First-principles data

C5Si (space group No. 156), under biaxial strain of -0.75% in the (0001) plane | non-SCC DFTB+LJ (tight binding) | volume: 8 Å3/atom
VSr2AlO6 (space group No. 123) | DFT-PBEsol | N(E) within ~0.2 eV of EF: 0.085 states/eV per atom
Al5Ga2P2As5 (space group No. 160), -4.5% strain applied along the [1-100] axis | DFT-PBE | volume: 22 Å3/atom
AuFeOS (space group Cmme) | DFT-r2SCAN (remark: doubtful: it includes the strain energy of another functional's geometry) | E_form: -0.4 eV/atom
bcc elemental chromium | DFT-r2SCAN | N(E) within ~0.2 eV of EF: 0.602 states/eV per atom | Fermi-surface average of vF: 5.606 10⁵ m/s
cubic rubidium trifluorozincate | DFT-PBEsol | lowest optical phonon frequency at Γ (imaginary shown as negative): 116.8 cm^-1 | average ε∞: 2.551 | isotropically averaged refractive index n(λ → ∞): 1.597 | birefringence Δn (ne − no): 0.000; vs measured: refractive index = 1.508 (powder, at 589 nm, grain immersion)
Sn2CuAgNi4 (space group No. 166), under biaxial strain of -0.75% in the (10-10) plane | DFT-PBE | lattice parameter a: 4.328 Å | cell parameter along the c axis: 21.05 Å | density ρ: 9.478 g/cm^3 | mean nearest-neighbor separation: 2.561 Å | shortest Sn–X distance (X in the first shell): 2.561 Å | longest Sn bond length in the first coordination shell: 3.099 Å
ditantalum pentoxide (space group No. 65) | PET-OMat-S (machine-learned potential) | volume: 14 Å3/atom; vs measured: Ta2O5 (Pmmm): volume = 12.73 Å³/atom (diffraction)
VNbTa4N6 (space group No. 174), under 7.5 GPa | AM05 | N(E) within ~0.4 eV of EF: 0.195 states/eV per atom
ZrGeSiO6 (space group P2) | DFT-PBE | volume: 19 Å3/atom
AlGaIn2Sb4 (space group No. 160) | PET-OMat-S (machine-learned potential) | Hill shear modulus: 21.16 GPa | VRH-averaged elastic modulus E: 54.28 GPa | elastic tensor component C11: 74.28 GPa | elastic tensor component C12: 28.11 GPa | elastic tensor component C13: 22.60 GPa | elastic tensor component C33: 79.25 GPa
Pt4GeV (space group No. 187), under biaxial strain of -1.2% in the (0001) plane | LAK (remark: doubtful: the average over energy may be far from the value at the Fermi level itself, and can even change the other way) | N(E) within ~0.2 eV of EF: 0.777 states/eV per atom
GaInAs2 (space group No. 6) | DFT-PBEsol | lattice parameter a: 9.900 Å | lattice parameter b: 4.138 Å | cell parameter along the c axis: 9.924 Å | density ρ: 5.470 g/cm^3 | mean nearest-neighbor separation: 2.507 Å | β (conventional cell): 92.82 °
W2S3Se (space group No. 25) | HSE06@PBE | computed Eg: 1.4 eV
PbCdSSe (space group No. 160) | PET-OMat-S (machine-learned potential) | E_form: -0.5 eV/atom
TiNiF6 (space group No. 225), lattice fixed to that of NiZrF6 | PET-OMat-S (machine-learned potential) | Hill shear modulus: 28.10 GPa | VRH-averaged elastic modulus E: 69.78 GPa | elastic tensor component C11: 95.58 GPa | elastic tensor component C12: 19.69 GPa | elastic tensor component C44: 22.95 GPa
double perovskite cesium sodium indium chloride | HSE06@PBE | computed Eg: 4.6 eV; vs measured: optical gap = 4.9 eV (powder, UV-vis absorption)
Mg2SnGeO4 (space group Cm) | rev-vdW-DF2 | harmonic average of the effective mass of holes over crystal directions: 0.674 m_0
Ga6InAlAs8 (space group No. 121), +0.5% strain applied along the [100] axis | PET-OMat-S (machine-learned potential) | volume: 25 Å3/atom
Ba2CsBr5 (space group No. 140) | DFT-r2SCAN | average electron effective mass: 0.81 m_0
rock-salt calcium monosulfide (space group No. 225), +1% strain applied along the [001] axis | B3LYP (remark: doubtful: it includes the strain energy of another functional's geometry) | E_strain: -0.233 meV atom⁻¹
Ca2Sr2As2O (space group No. 44) | DFT-PBEsol | density ρ: 4.079 g/cm^3 | mean nearest-neighbor separation: 2.627 Å | lattice parameter a: 4.589 Å | lattice parameter b: 4.706 Å | cell parameter along the c axis: 15.88 Å | mean bond length between the As site and its 9 nearest neighbours: 3.232 Å
trigonal Te (space group P3121) | SevenNet-0 (machine-learned potential) (remark: doubtful: it relaxed to a cell whose proportions differ from the given one's by over 8%) | Hill shear modulus: 3.86 GPa | VRH-averaged elastic modulus E: 8.34 GPa | elastic tensor component C11: 17.06 GPa | elastic tensor component C12: 4.67 GPa | elastic tensor component C13: 1.08 GPa | elastic tensor component C33: 1.18 GPa; vs measured: shear modulus = 16 GPa (trigonal), Young's modulus = 41 GPa, C11 = 32.7 GPa (trigonal, single crystal, constant electric field), C12 = 9.1 GPa (single crystal), C13 = 25.7 GPa (single crystal), C33 = 72.2 GPa (single crystal, 295 K, sound velocity)
CoPtNi2 (space group C2/m) | DFT-PBEsol | magnetic moment per atom: 0.9 Bohr magnetons per atom
HfZr2TiN4 (space group Imma), Imma order with 46% unlike pairs | PET-OMAD-S (machine-learned potential) | ΔE relative to the Cmmm configuration: -17.13 meV atom⁻¹
PdCoFe2 (space group No. 166) | DFT-PBEsol (remark: doubtful) | N(E) within ~0.2 eV of EF: 1.151 states/eV per atom | spin polarization near EF: -71.00 %
Cu6Pt (space group No. 166), under 2.5 GPa | GFN1-xTB (tight binding) | volume: 14 Å3/atom
AlB3N4 (space group No. 160), under 4.5 GPa | HSE06+D3(BJ) | computed Eg: 4.2 eV
MoWSe4, atomically thin sheet, uniaxial strain of +2.25% in the sheet plane, transverse to the shortest primitive vector | DFT-PBE | VBM depth below vacuum: 5.3 eV
Zr2Nb3C2N3 (space group R3m) | DFT-r2SCAN | lattice parameter a: 3.201 Å | cell parameter along the c axis: 38.99 Å | density ρ: 7.592 g/cm^3 | mean nearest-neighbor separation: 2.235 Å | shortest Nb–X distance (X in the first shell): 2.196 Å | longest Nb bond length in the first coordination shell: 2.312 Å
Zr2PbSrO6 (space group No. 25) | DFT-HSE06 | computed direct band gap: 4.829 eV
ZnPb2Se3 (space group No. 164) | DFT-PBE | volume: 26 Å3/atom